Task: estimate the HISS result for a (11-20) film of CuYP (thickness: approx. 8 Å, indexing: ordered cell).
Answer: vacuum work function 3.87 eV

Task: estimate the r2SCAN+SOC result for a neutral Ge vacancy defect in Cu₂GeTe₃ (Fdd2, no. 43) (relative to the pure elements, supercell of 24 atoms) (remark: doubtful: it includes the strain energy of another functional's geometry).
Answer: energy of formation 0.93 eV

Task: estimate the hybrid DFT (HSE06) result for the (11-20) surface of Hf2TiVN4 (R-3m) (7.7 Å film).
Answer: magnetization M 0.15 μ_B/atom

Task: estimate the r2SCAN+rVV10 result for the (100) facet of CuNiSc (Cmcm, no. 63) (slab thickness = 5.9 Å).
Answer: density of states within about 0.2 eV of the Fermi energy 0.580 states/eV per atom

Task: estimate the SevenNet-l3i5 (machine-learned potential) result for a neutral Au-on-In antisite in In₃AuCa₃Ge₂ (P31m, no. 157) (relative to the pure elements, supercell of 27 atoms).
Answer: energy of formation -0.53 eV

Task: estimate the DFT (r2SCAN) result for Sc₃S₄ (Cmmm, no. 65).
Answer: enthalpy of formation -2.22 eV atom⁻¹

Task: estimate the DFT-PBEsol result for Nb at the Lu position in M-type TaLuO₄ (C2/c, no. 15) (sublattice concentration 1/4).
Answer: calculated width of the largest electronic gap close to E_F 3.044 eV and calculated energy of the lowest unoccupied state relative to the highest occupied state 0.000 eV

Q: What does rev-vdW-DF2 give for Sb at the Se position (site 2 of 3) in ordered W₀.₂₅Mo₀.₇₅Se₀.₇₅Te₁.₂₅ (P3m1, no. 156) (sublattice concentration 1/9)?
A: The cell parameter a is 3.466 Å, the unit-cell edge length c is 27.11 Å, the ⟨d⟩ from the doped site to its 3 NNs is 2.746 Å and the per-atom volume change ΔV/V_0 is 0.088 %.

Task: estimate the SevenNet-l3i5 (machine-learned potential) result for Ga substituting for Zn (site 1 of 4) in Ta3MoZn8 (P3m1) (1 in 24).
Answer: energy of substitution -0.18 eV

Task: estimate the vdW-DF2 result for Al₇P₄As₃ (R3, no. 146).
Answer: m_e* 0.36 m0

Task: estimate the TASK result for a sheet of Cd₂MgCl₆ (C2/m, no. 12) (number of layers: 1).
Answer: electron affinity 2.50 eV

Task: estimate the DFT-PBEsol result for a neutral Ti-on-Mo antisite (next to 7 Nb and 1 Ti) in TiNb5Mo6 (Immm) (24-atom cell, from the pure elements).
Answer: energy of formation 0.17 eV

Q: What does DD-RSH-CAM give for Cd substituting for Ni in Ba3NiO4 (R-3c) (1 in 4)?
A: The calculated width of the largest electronic gap close to E_F is 4.133 eV, the calculated energy of the lowest unoccupied state relative to the highest occupied state is 4.133 eV, the total spin moment m_s of the cell is 6 μ_B and the highest spin moment of any atom is 1.774 μ_B.

Q: What does DFT (r2SCAN) give for the (100) facet of Sc₅SiSe₄ (I4/m, no. 87) (slab thickness = 8.6 Å)?
A: The vacuum work function is 3.06 eV.

Q: What does HISS give for the (0001) facet of Al₂Ga₂Co₃ (R3̄m, no. 166) (slab thickness = 12.8 Å)?
A: The vacuum work function is 4.74 eV.

Q: What does DFT (LDA) give for a neutral Li interstitial in PtInF6 (P-1) (32-atom cell, from the pure elements) (remark: doubtful: it includes the strain energy of another functional's geometry)?
A: The energy of formation is -3.74 eV.

Task: estimate the r2SCAN+SOC result for Rh at the Si position in TaSi₂ (P3₁12, no. 151) (sublattice concentration 1/18).
Answer: density of states within about 0.4 eV of the Fermi energy 0.333 states/eV per atom

Q: What does rev-vdW-DF2 give for Bi at the Nb position in Nb₃Te₄ (P6₃/m, no. 176) (sublattice concentration 1/12) (remark: doubtful: it includes the strain energy of another functional's geometry)?
A: The energy of substitution is 2.34 eV.

Q: What does BEEF-vdW give for N at the O position (site 4 of 4) in Nb₅Ba₂O₉ (P4/mmm, no. 123) (sublattice concentration 1/18)?
A: The density of states within about 0.4 eV of the Fermi energy is 0.217 states/eV per atom.

Q: What does PET-OMat-S (machine-learned potential) give for TiRu₄Rh₃ (Pmm2, no. 25)?
A: The average volume per atom is 14.1 Å³/atom.

Task: estimate the AM05 result for the (110) surface of Mg3Y4Ru2 (P2/m) (3.4 Å film).
Answer: density of states within about 0.2 eV of the Fermi energy 0.855 states/eV per atom

Task: estimate the DFT (r2SCAN) result for the (110) facet of SnCaSr (F4̄3m, no. 216) (slab thickness = 16.3 Å).
Answer: electron affinity 2.68 eV

Q: What does SevenNet-l3i5 (machine-learned potential) give for Sn at the Sb position in Cu₂SrAsSb (P4/nmm, no. 129) (sublattice concentration 1/8)?
A: The energy of substitution is 0.28 eV.

Measurements on BaS3 (P-421m) find an optical gap of 2.6 eV (give or take 0.1, at room temperature, from a Tauc plot of transmittance, on a polycrystalline film).
Task: estimate the hybrid DFT (HSE06) result for the (010) facet of BaS₃ (Aea2, no. 41) (slab thickness = 8.6 Å).
Answer: calculated smallest valence-to-conduction band gap at the same k-point 2.619 eV